Calculated properties

At the GGA-PBEsol level, the Ni5CuAl6 (010) surface (Cmmm) (t_film = 12.2 Å) shows an electron work function of 4.76 eV.
According to GGA-PBE, the (11-20) surface of TaNbCN (R3m) (7.9 Å film) has a surface energy σ of 2.69 J/m².
At the r2SCAN meta-GGA level, RbAu4In6 (P-6m2) shows an a of 8.229 Å and a cell parameter along the c axis of 4.436 Å. Experiment gives it a = 8.079, c = 4.486 Å (293 K, diffraction).
According to GGA-PBE, the InGaAlAs3 (11-20) surface (P3m1) (t_film = 6.3 Å) has an electron affinity χ of 4.66 eV.
According to GGA-PBE, WTiN2 (P-3m1) has a near-Fermi-level density of states (DOS, window half-width ≈ 0.2 eV) of 0.224 states/eV per atom.
At the DFT-LDA level, a neutral vacant O site in α-quartz germanium dioxide (27-atom supercell) shows an average outward breathing displacement of the defect's nearest neighbours of -0.260 Å and a largest displacement magnitude among host-lattice atoms of 0.342 Å.
According to GGA-PBEsol, Bi substituting for Sn in SnGe7 (R3m) (sublattice concentration 1/4) has a ΔE_sub of 0.85 eV.
According to PET-OMat-S (machine-learned potential), Bi substituting for Ge (site 4 of 5) in Ge5Si3 (P3m1) (sublattice concentration 1/45) has a ΔE_sub of 1.19 eV.